Within DFT-r2SCAN, Cd2Mg6Pt (P-62m, #189) is found to have a calculated band gap E_g of 0.00 eV.
BaO3Zr (Imma, #74) was studied in r²SCAN+rVV10, where its average volume per atom equals 14.7 Å³/atom. In the lab, BaO3Zr (Pm-3m) shows a volume of 14.73 Å³/atom (diffraction).